Crystal & Space group & Case & experiment & Theory & Remark & Volume [Å³/atom] \\
\hline
S2 Se1 Te1 Zn4 & Pm, no. 6 & uniaxial strain ε = +1.6% along [100] & - & DFT-r2SCAN & - & 22.7 \\
Al1 Fe2 Zr2 & Immm, no. 71 & uniaxial strain ε = -1.5% along [100] & - & SevenNet-l3i5 (machine-learned potential) & - & 16.2 \\
Au1 Cu3 Ni2 & P4/mmm, no. 123 & - & - & EAM (force field) & doubtful: it relaxed to a cell whose proportions differ from the given one's by over 8% & 12.7 \\
Au5 Nb1 & P2/m, no. 10 & - & - & OFR2 & - & 17.3 \\
Hf1 Nb2 & P-6m2, no. 187 & - & - & DFT-r2SCAN & - & 19.4 \\
Pt3 S2 Se3 Te1 & P3m1, no. 156 & - & - & rVV10 & - & 21.6 \\
Gd1 Lu1 O4 & Cm, no. 8 & - & - & DFT-r2SCAN & - & 12.9 \\
Mg2CdO3 & P42/mmc & - & - & DFT-HSE06 & - & 16.4 \\
NiWF6 & R-3 & - & - & DFT-HSE06 & - & 13.6 \\
CaCl2 & P42/mnm & - & CaCl2 (Pnnm): volume = 28.09 Å³/atom (diffraction) & PET-OMAD-S (machine-learned potential) & - & 27.7 \\
zincblende magnesium telluride & - & under biaxial strain of -3% in the (111) plane & unstrained MgTe (P63mc): volume = 32.42 Å³/atom (diffraction) & DFT (LDA) & - & 31.9 \\
Ta1 Ti1 W6 & P4/mmm, no. 123 & - & - & DFT-PBEsol & - & 15.8 \\